First-principles data

crystal; space group; functional; volume [Å³/atom]; experiment
CsMn2Sb2; P-3m1; r2SCAN; 32.4; -
bismuth oxide; Pnma; r2SCAN+rVV10; 16.0; Bi2O3 (P-421c): volume = 16.88 Å³/atom (diffraction)
ordered SiSe0.5S1.5; P21; r2SCANh; 25.6; -
vanadium oxyhydroxide; Pc; r2SCAN+U+rVV10; 8.2; -
BiAg2TeI3; Pm; r2SCAN+rVV10; 34.8; -
ReVBr6; P-31m; r2SCAN+U; 30.8; -
ThLaS3; R3c; r2SCAN+rVV10; 28.6; -
Bi2Y4Se3; P-3m1; PBE; 31.8; -